Simulation summary

Task: estimate the HSE06+D3(BJ) result for AgP₂S₆V in P2/c (remark: not the ground state; doubtful).
Answer: calculated Eg 1.38 eV

Q: What does r²SCAN+rVV10 give for a Rh₃Sn₄(101̄1) slab in R3̄m (10.5 Å thick)?
A: The calculated Eg is 0.00 eV.

Q: What does HSE06 give for Lu3NiGa2In3 in P-62m?
A: The calculated Eg is 0.00 eV.

Q: What does B3PW91 give for CrGaInO₆Sc in R3?
A: The calculated Eg is 4.06 eV.

Q: What does WC give for O₃PbSn in I4/mcm?
A: The calculated Eg is 1.64 eV.
Experiment gives O3PbSn (Fd-3m) a band gap of 2.8 eV (powder, UV-vis diffuse reflectance).

Q: What does HSE06 give for a ScSiSm(0 0 1) slab in I4/mmm (7.8 Å thick)?
A: The calculated Eg is 0.00 eV.

Task: estimate the HISS result for NiO₆SrTe in P312.
Answer: calculated Eg 3.99 eV

Q: What does PBEsol give for β-cristobalite-type GeO₂ in I4̄2d?
A: The calculated Eg is 3.76 eV.
In experiments on GeO2 (rutile, P42/mnm), the band gap is 4.68 eV (10 K, optical absorption).